1. Ti₂LiAs₃ (#115): DFT-LDA heat of formation -0.70 eV atom⁻¹
2. MgPt₇ (#225): PET-OMat-S (machine-learned potential) heat of formation -0.33 eV atom⁻¹; vs observed: formation enthalpy -211.2 kJ/mol, or -0.2736 eV/atom (powder, 298 K, solution calorimetry in liquid tin)
3. ZnIrNbMg (#216): optB88-vdW (remark: without LO-TO splitting) highest-frequency Γ mode without LO–TO splitting 293 cm⁻¹
4. LiNa₂PO₄ (#121): hybrid DFT (HSE06) computed band gap 5.83 eV
5. ZnAgAu₂Y₂Mg₂ (#115), on the lattice of Mg2Sc2Au2AgZn: hybrid DFT (HSE06) computed band gap 0.00 eV
6. Ge5SSeTe3 (Cm), +1% biaxial strain in the (001) plane: r2SCAN+SOC average volume per atom 26.3 Å^3/atom
7. HfZnN₂ (#156), +1.5% uniaxial strain along [0001]: PBEsol on HSE06 bands + SOC directionally averaged electron mobility at 300 K 21.55 cm² V⁻¹ s⁻¹, electron mobility along the stress direction at 300 K 11.44 cm² V⁻¹ s⁻¹, mean transverse electron mobility (⊥ to the loading axis, 300 K) 26.61 cm² V⁻¹ s⁻¹, orientation-averaged mobility of holes at 300 K 119.6 cm² V⁻¹ s⁻¹, hole mobility along the stress direction at 300 K 56.79 cm² V⁻¹ s⁻¹, mean transverse hole mobility μh (⊥ loading axis, T = 300 K) 151.0 cm² V⁻¹ s⁻¹
8. SiSTe (R-3m): HSE06+D3(BJ) average volume per atom 21.0 Å^3/atom
9. ZnNiSi (#74), on the lattice of NiZnGa: PBEsol+DMFT computed band gap 0.00 eV
10. TlNaS (#156): MACE-MPA-0 (machine-learned potential) stiffness matrix element C44 1.84 GPa, Voigt-Reuss-Hill Poisson ratio ν_VRH 0.360, longitudinal wave velocity of the polycrystalline aggregate 2.047 km s⁻¹, S-wave velocity of the polycrystalline material 0.957 km s⁻¹, Debye temperature ΘD from the average sound velocity 104.8 K
11. Ti₃C₂N (#71): DFT (r2SCAN) N(E) within ~0.4 eV of EF 0.254 states/eV per atom
12. Pd₃B (#182): DFT (PBEsol) N(E) within ~0.2 eV of EF 0.341 states/eV per atom
13. CdTi2Mo (P4/mmm), on the lattice of MgTi2Mo: DFT (r2SCAN) computed band gap 0.00 eV
14. Zn₃YN₃ (#194): hybrid DFT (HSE06) ρ 6.280 g cm⁻³, ⟨dNN⟩ 2.101 angstrom, cell length a 3.402 angstrom, unit-cell parameter c 17.26 angstrom, average distance from the N site to the atoms in its nearest-neighbour shell 2.086 angstrom
15. GaRh₂Hf (#139): DFT (r2SCAN) N(E) within ~0.2 eV of EF 0.248 states/eV per atom, mean Fermi speed 7.504 10⁵ m/s, Drude ħω_p (rms average over x, y and z) 4.974 eV, Drude plasma frequency for light polarized along c 8.157 eV, ρ × λ (directional average) 15.63 10⁻¹⁶ Ω m², basal-plane ρλ 90.79 10⁻¹⁶ Ω m²
16. GaZn₂Mo (#123): vdW-DF2 N(E) within ~0.2 eV of EF 0.745 states/eV per atom, mean Fermi speed 3.057 10⁵ m/s, GH 36.34 GPa, VRH-averaged elastic modulus E 97.23 GPa, stiffness matrix element C11 130.6 GPa, stiffness matrix element C12 104.5 GPa